Calculated properties

cubic cesium lithium sulfate (space group F-43m, #216) by SevenNet-0 (machine-learned potential) -> volume 17.7 Å³/atom [experiment: CsLiSO4 (Pnma): volume 16.19 Å³/atom (diffraction)]